{"formula": "KYF2I2", "sg": "R3m", "case": "atomically thin sheet, 2L", "xc": "HSE", "remark": "doubtful", "WF [eV]": 7.11}
{"formula": "RhCo", "sg": "P-6m2", "case": "(11-20) surface, 3.9 Å film", "xc": "GGA-PBE", "WF [eV]": 4.10}
{"formula": "ZrSnS2Se2", "sg": "Pm", "case": "sheet, 2 layers", "xc": "PBE+D3(BJ)", "remark": "doubtful", "WF [eV]": 5.98}
{"formula": "Zr2AlN MAX phase(10-10) slab", "case": "t_film = 5.6 Å", "xc": "AM05", "WF [eV]": 3.53}
{"formula": "alpha-Ti", "sg": "P63/mmc", "case": "(0001) surface, 18.6 Å film", "xc": "GGA-PBEsol", "WF [eV]": 4.46, "measured": "work function 4.45 eV ((0001) face)"}
{"formula": "tin(II) selenide", "case": "(110) slab, roughly 11 Å in thickness, outermost Se sites occupied by Te", "xc": "PW91", "remark": "doubtful: the k-mesh, or the interpolation on it, may be too coarse", "WF [eV]": 4.29}
{"formula": "FeNiB", "case": "(010) film, about 8 Å thick ({100} on the underlying tetragonal axes)", "xc": "GGA-PBEsol", "WF [eV]": 4.05}
{"formula": "WMoSi4(100) slab", "sg": "C2/m", "case": "t_film = 7.8 Å", "xc": "GGA-PBE", "WF [eV]": 4.50}
{"formula": "MnNbAs2", "sg": "P-3m1", "case": "(11-20) surface, 6.8 Å film", "xc": "GGA-PBEsol", "WF [eV]": 4.58}
{"formula": "Sr2MnO4", "case": "(001) film, about 12 Å thick", "xc": "DFT-LDA", "remark": "not the ground state", "WF [eV]": 3.52}
{"formula": "Ca2PtZn(010) slab", "sg": "Amm2", "case": "t_film = 4.2 Å", "xc": "GGA-PBEsol", "WF [eV]": 2.66}
{"formula": "RhPt(11-20) slab", "sg": "R-3m", "case": "t_film = 9.7 Å", "xc": "BLYP", "WF [eV]": 4.57}
{"formula": "NbMoS2Se2", "case": "atomically thin sheet", "xc": "GGA-PBE", "remark": "doubtful", "WF [eV]": 5.68}
{"formula": "ThCr2Si2-type BaRh2As2", "sg": "I4/mmm", "case": "(101) surface, 7.7 Å film", "xc": "r²SCAN", "WF [eV]": 3.78}
{"formula": "NbWS2Se2", "sg": "Cm", "case": "atomically thin sheet, 2L", "xc": "PBE+rVV10L", "remark": "doubtful", "WF [eV]": 5.83}
{"formula": "TaSi(0001) slab", "sg": "P6_3/mmc", "case": "t_film = 9.8 Å", "xc": "DFT-LDA", "WF [eV]": 4.79}
{"formula": "cobalt monoboride(001) slab", "sg": "Pnma", "case": "t_film = 7.8 Å", "xc": "DFT-LDA", "WF [eV]": 5.39}
{"formula": "HfTiGe2Si2(110) slab", "sg": "F222", "case": "t_film = 4.3 Å", "xc": "r²SCAN", "WF [eV]": 4.12}
{"formula": "Nb3TiO8(010) slab", "sg": "Cmmm", "case": "t_film = 6.9 Å", "xc": "r²SCAN", "WF [eV]": 3.97}
{"formula": "CoNiSi2", "sg": "P21", "case": "(001) surface, 13.4 Å film", "xc": "r²SCAN", "WF [eV]": 4.82}
{"formula": "costibite CoSbS", "sg": "Pmn21", "case": "(100) surface, 9.1 Å film", "xc": "GGA-PBEsol", "WF [eV]": 4.83}
{"formula": "Pt2GeSi(100) slab", "sg": "Pmn2_1", "case": "t_film = 3.6 Å", "xc": "RPBE", "WF [eV]": 4.78}
{"formula": "TiW(010) slab", "sg": "Cmmm", "case": "t_film = 9.1 Å", "xc": "GGA-PBEsol", "WF [eV]": 4.21}
{"formula": "CsMn2P2(101) slab", "sg": "I4/mmm", "case": "t_film = 7.3 Å", "xc": "revPBE", "WF [eV]": 3.40}
{"formula": "B2 PdAl(110) slab", "sg": "Pm-3m", "case": "t_film = 10.9 Å", "xc": "GGA-PBEsol", "WF [eV]": 4.90}
{"formula": "Pt3Se4Te2", "sg": "P3m1", "case": "atomically thin sheet, 1 ML", "xc": "PBE+rVV10L", "remark": "doubtful", "WF [eV]": 4.75}
{"formula": "Sc2BiSbSe4Te2", "sg": "Cm", "case": "sheet, 2 layers", "xc": "DFT-LDA", "remark": "doubtful", "WF [eV]": 3.38}
{"formula": "CoFe(10-10) slab", "sg": "R-3m", "case": "t_film = 3.6 Å", "xc": "GGA-PBEsol", "WF [eV]": 4.65}
{"formula": "RhSb3", "sg": "Im-3", "case": "(110) surface, 9.8 Å film", "xc": "r²SCAN", "WF [eV]": 4.70}
{"formula": "titanium monosilicide", "case": "(010) slab, roughly 8 Å in thickness, outermost Ti sites occupied by Hf", "xc": "r²SCAN", "WF [eV]": 3.52}
{"formula": "NiFe(11-20) slab", "sg": "P-6m2", "case": "t_film = 7.4 Å", "xc": "r²SCAN", "WF [eV]": 4.12}
{"formula": "α-tungsten disilicide(001) slab", "case": "t_film = 7.8 Å", "xc": "optB88-vdW", "WF [eV]": 4.73, "measured": "WSi2 (I4/mmm): work function 4.7 eV (300 K)"}